First-principles data

formula	symmetry	system	theory	net magnetic moment [μB/atom]	lab value
GaCoU	P-62m	+1.6% equibiaxial strain in (0001)	LDA	0.3	unstrained GaCoU (P-62m): saturation moment per atom = 0.1867 μB (1.8 K, spontaneous magnetisation along c)